Computed values

cubic ZnMn2Se4 (Fd-3m) | GGA-PBE | density of states within about 0.4 eV of the Fermi energy 0.527 states/eV per atom | spin polarisation in the vicinity of the Fermi level 27.33 % | largest on-site spin moment 3.612 μ_B
tetragonal Fe9CoPd2 (P4/mmm), +1.5% (001) biaxial strain | LDA | density of states within about 0.4 eV of the Fermi energy 1.035 states/eV per atom | spin polarisation in the vicinity of the Fermi level -33.93 % | largest on-site spin moment 2.716 μ_B
HfCo6Ge4Si2 (P-6m2), +2% biaxial strain in the (11-20) plane, other dimensions held | r²SCAN | density of states within about 0.4 eV of the Fermi energy 0.594 states/eV per atom | strain energy per atom 15.23 meV atom⁻¹ | mean in-plane stress σ_∥ (positive = tensile) 9.448 GPa
IrCo3Si8 (R-3m), at 4 GPa | r²SCAN | density of states within about 0.4 eV of the Fermi energy 0.308 states/eV per atom
W4Se5Te3 (P3m1), on the lattice of Pt4Se5Te3 | LDA | density of states within about 0.4 eV of the Fermi energy 1.034 states/eV per atom
orthorhombic ScBP2 (Amm2), P = 12 GPa | TPSS | density of states within about 0.4 eV of the Fermi energy 0.221 states/eV per atom
GaB5N3P3 (P3m1), at 4.5 GPa | GFN1-xTB (tight binding) | density of states within about 0.4 eV of the Fermi energy 0.090 states/eV per atom
CuAl2-type chromium diantimonide, ↑↓↑↓ spin stacking of (100) planes | LDA | density of states within about 0.4 eV of the Fermi energy 0.801 states/eV per atom | largest on-site spin moment 1.893 μ_B [experimental value: CrSb2 (orthorhombic marcasite, Pnnm): ordered moment = 1.9 μB (for Cr, neutron diffraction)]